tungsten molybdenum telluride (WMoTe4), nanosheet, ε_biax = +0.8% in plane by RPBE -> electron effective mass 0.39 m0
indium scandium nitride (InScN2) (P3m1), keeping the InAlN2 lattice by PBE0 -> computed minimum vertical band gap 3.719 eV
Al4TeSeS2 (P3m1), P = 6 GPa by PBEsol+D3(BJ)+SOC (remark: without LO-TO splitting) -> highest phonon wavenumber at q = 0 (without LO–TO splitting) 503 1/cm
boron nitride (P-6m2) by LDA -> B0 143 GPa; vs lab value: BN (cubic, F-43m): bulk modulus = 400 GPa
titanium molybdenum nitride (TiMoN) (I41md), (001)-plane biaxial strain: +0.8% by LDA -> computed energy band gap 0.0 eV
titanium vanadium oxide (TiVO4) (P21/c), uniaxially strained by -0.8% along [100] by PET-OMat-S (machine-learned potential) -> volume per atom 10 Å³ per atom
vanadium molybdenum chloride (VMoCl6) (P-31m), (10-10)-plane biaxial strain: +1% by rVV10 -> computed energy band gap 0.0 eV
Cu-Co-Ni compound Cu2Co3Ni3 (R-3m), P = 10 GPa by PBE -> volume per atom 11 Å³ per atom
CaCd2ZnO4 (Amm2) by PBE0@PBE -> computed minimum vertical band gap 2.636 eV
Au-Ag-Sn compound Au2AgSn (P-6m2) by PET-OMAD-S (machine-learned potential) -> formation energy 0.0 eV per atom
CoPdGeSi (Pmn21) by MACE-MPA-0 (machine-learned potential) -> volume per atom 14 Å³ per atom
anatase-type stannic oxide, (001)-plane biaxial strain: +2.4% by PBEsol (remark: without LO-TO splitting) -> highest phonon wavenumber at q = 0 (without LO–TO splitting) 663 1/cm; vs lab value: unstrained SnO2 (rutile (cassiterite), P42/mnm): highest zone-centre phonon = 773 cm⁻¹ (Raman)
Na2TaNbS6 (P4/m), at 6 GPa by PBE -> volume per atom 19 Å³ per atom
hafnium zirconate (Pc), (100)-plane biaxial strain: +1% by r2SCAN -> electron effective mass 1.29 m0
Re2Ti2Se7Te (Pm) by PBE+D3(BJ) -> volume per atom 21 Å³ per atom
W-Mo-Al compound WMoAl10 (P312), (10-10)-plane biaxial strain: +2% by r2SCAN -> D(E) averaged from about 0.4 eV below to about 0.4 eV above EF 0.190 states/eV per atom
cubic BZO (Pm-3m), R3m starting geometry by GW (G₀W₀@PBE) -> computed minimum vertical band gap 4.852 eV; vs lab value: smallest direct gap = 5.3 eV (cubic perovskite, Gamma-Gamma)
ZrHf3S3Se5 (P3m1), (0001)-plane biaxial strain: +1.2% by PBE+D3(BJ) -> harmonic average of the effective mass of holes over crystal directions 0.262 m0, strain energy Es 3.026 meV atom⁻¹, average of the two in-plane principal stresses (tension taken as positive) 1.746 GPa
barium zirconium titanium oxide (Ba2ZrTiO6) (P4/mmm) by PBE (remark: doubtful) -> harmonic average of the effective mass of holes over crystal directions 1.271 m0
zirconium tantalum niobium nitride (ZrTa2Nb2N5) (R3m) by PBEsol (remark: doubtful: it includes the strain energy of another functional's geometry) -> formation energy -1.3 eV per atom
ScAlO3 (I4/mcm), at 12 GPa by PBEsol -> computed energy band gap 2.7 eV
sodium manganese oxide (Na5MnO4) (Pmn21), FM by HSEsol -> largest single-site spin moment (m_max) 3.608 μ_B
In3P2As (P3m1), under biaxial strain of -1.5% in the (0001) plane, other dimensions fixed by PBEsol -> strain energy Es 5.917 meV atom⁻¹, average of the two in-plane principal stresses (tension taken as positive) -2.456 GPa
aluminum rhodium nitride (Al3RhN) (Pm-3m), keeping the Fe3RhN lattice by r2SCAN -> computed energy band gap 0.0 eV